DFT results

L10 iron palladium was studied in r2SCAN meta-GGA, where its magnetization M equals 1.7 μB per atom. Experimentally, Fe0.5Pd0.5 (alloy, Fm-3m) has a saturation moment per atom of 1.586 μB.